Simulation summary

AM05 run on ZrGe (Pnma), (001) slab, 10.8 Å slab finished: vacuum work function = 3.8 eV
GGA-PBEsol run on FeCoB₂ (Pmc2₁), (010) slab, 7.9 Å slab finished: vacuum work function = 4.5 eV
DFT-LDA run on Ru (Fm-3m), (001) slab, 5.6 Å slab finished: vacuum work function = 5.0 eV [measured: Ru (P63/mmc): work function = 5.52 eV ((001) face, macroscopic work function)]
DFT-LDA run on SiC (P6₃/mmc), (10-10) slab, 9.9 Å slab finished: vacuum work function = 6.2 eV [measured: SiC (4H, P63mc): work function = 4.5 eV]
GGA-PBE run on NbTa (Cmmm), (100) surface, 4.9 Å film finished: vacuum work function = 3.7 eV
DFT-LDA run on ZrTiSi₄ (Amm2), (010) slab, 3.6 Å slab finished: vacuum work function = 4.7 eV
revPBE run on Co₂AlSi₂ (P-3m1), (11-20) slab, 7.8 Å slab finished: vacuum work function = 4.7 eV
DFT-LDA run on Ti₂CN (P4/mmm), (110) slab, 6.4 Å slab finished: vacuum work function = 3.7 eV
r2SCAN+rVV10 run on BiSbTe3, Si substituting for Sb (5-fold site) in a sheet, 1 in 6 (remark: doubtful) finished: vacuum work function = 4.3 eV
LAK run on ZrGeTe (P4/nmm), (100) slab, 7.8 Å slab (remark: doubtful) finished: vacuum work function = 4.3 eV
DFT-LDA run on MoGeSi (I4mm), (110) slab, 11.4 Å slab finished: vacuum work function = 4.5 eV
GGA-PBEsol run on WSiC2 (P3m1), (11-20) surface, 4.6 Å film finished: vacuum work function = 4.5 eV
RPBE run on InN, slab model of the (110) surface, roughly 8 Å in thickness, outermost In sites occupied by Ti finished: vacuum work function = 3.3 eV
optB86b-vdW run on FeTeS (Pmn2₁), (100) slab, 3.6 Å slab (remark: doubtful) finished: vacuum work function = 4.8 eV
DFT-LDA run on 4H-NbSe₂ (P-6m2), freestanding sheet, 2L finished: vacuum work function = 5.9 eV [measured: NbSe2 (P63/mmc): work function = 5.9 eV]
BLYP run on TiNiGeSi (Pmn2₁), (100) slab, 7.7 Å slab finished: vacuum work function = 3.8 eV
GGA-PBEsol run on Ca3Hg2, (100) film, about 8 Å thick, with Tl for the outermost Hg finished: vacuum work function = 3.2 eV
optB86b-vdW run on B19 WIr, (001) slab, 14.6 Å slab finished: vacuum work function = 5.3 eV
DFT-LDA run on Fe3Ge (Pm-3m), (111) surface, 8.3 Å film finished: vacuum work function = 4.6 eV
GGA-PBEsol run on InGa₂Se₃, Ge dopant on an In site (Ge_In) (site 2 of 2) in a sheet, doped with 16.7% germanium finished: vacuum work function = 4.1 eV
DFT-LDA run on WGeSi (Cmcm), (100) slab, 9.2 Å slab finished: vacuum work function = 4.7 eV
DFT-LDA run on MoSi2-type FeAl₂ (I4/mmm), (110) slab, 4.2 Å slab (remark: doubtful) finished: vacuum work function = 4.7 eV
GGA-PBEsol run on Ta₃Ge₅Si (C2), (001) slab, 6.7 Å slab finished: vacuum work function = 4.4 eV
GGA-PBEsol run on 4H-Ag (P63/mmc), (0001) surface, 4.7 Å film (remark: doubtful: the k-mesh, or the interpolation on it, may be too coarse) finished: vacuum work function = 4.5 eV [measured: Ag (Fm-3m): work function = 4.7 eV (photoelectric)]
GGA-PBEsol run on hexagonal close-packed La, (10-10) slab, 15.9 Å slab (remark: doubtful: the k-mesh, or the interpolation on it, may be too coarse) finished: vacuum work function = 3.0 eV [measured: La (phase not stated): work function = 3.3 eV (thermionic)]
GGA-PBE run on rock-salt ZrC (Fm-3m), (001) slab, 9.3 Å slab finished: vacuum work function = 3.9 eV [measured: ZrC (Fm-3m): work function = 3.94 eV (thermionic emission)]
GGA-PBE run on FeCo₂Zn (P4/mmm), (110) slab, 8.1 Å slab finished: vacuum work function = 4.8 eV
GGA-PBEsol run on CrZnTe₂ (R-3m), (11-20) slab, 3.9 Å slab (remark: not the ground state) finished: vacuum work function = 4.5 eV
PBE+D3(BJ) run on Janus PtSSe (P3m1), sheet, 3 layers (remark: doubtful) finished: vacuum work function = 5.6 eV
DFT-LDA run on CaGe, slab model of the (001) surface, roughly 8 Å in thickness, outermost Ca sites occupied by Gd finished: vacuum work function = 3.4 eV
GGA-PBE run on NbC, (001) film, about 9 Å thick, with Zr for the outermost Nb finished: vacuum work function = 3.4 eV
GGA-PBEsol run on TaSSe, P dopant on a S site (P_S) in a sheet, 1-in-12 replacement finished: vacuum work function = 4.9 eV